Calculated properties

cubic Rb2TlBiF6 (space group Fm-3m) | r2SCAN+rVV10 | atomic volume 22.4 Å³/atom
cubic TiTaRe2 (space group Fm-3m) | r²SCAN | atomic volume 15.6 Å³/atom
rhombohedral SrCdHfSnO6 (space group R3) | HSE06 | atomic volume 13.0 Å³/atom
monoclinic AsTeI (space group C2/m) | r2SCAN+D4 | atomic volume 32.4 Å³/atom
tetragonal CaMg2Au4 (space group I4/mmm) | r²SCAN | atomic volume 19.6 Å³/atom
orthorhombic ordered Ta0.5Nb0.5 (space group Cmme) | r²SCAN | atomic volume 18.0 Å³/atom
hexagonal SrAg2H (space group P-6m2) | r²SCAN | atomic volume 20.1 Å³/atom
orthorhombic LiAuS (space group Fddd) | r2SCAN+D4 | atomic volume 18.7 Å³/atom; vs experiment: volume 18.69 Å³/atom (153 K, diffraction)
rhombohedral Li3IrGe (space group R3m) | r²SCAN | atomic volume 13.8 Å³/atom
Na5Sr4Ta7O24 (space group R3) | r²SCAN | atomic volume 12.7 Å³/atom
triclinic SnPO3F (space group P1) | PBEsol | atomic volume 16.8 Å³/atom; vs experiment: SnPO3F (P21/c): volume 14.88 Å³/atom (diffraction)
orthorhombic Ag2Te (space group Pbcm) | HSE06 | atomic volume 28.8 Å³/atom; vs experiment: Ag2Te (P21/c): volume 22.56 Å³/atom (297 K, diffraction)
ThGeO4 (space group I41/amd) | r²SCAN | atomic volume 14.4 Å³/atom; vs experiment: volume 14.24 Å³/atom (diffraction)
tetragonal TlY2Th2O6 (space group I4/mmm) | r²SCAN | atomic volume 17.2 Å³/atom
hexagonal Li2AuP (space group P6_3/mmc) | r²SCAN | atomic volume 15.3 Å³/atom
trigonal SrB6O10 (space group P3_1) | r2SCAN+rVV10 | atomic volume 11.8 Å³/atom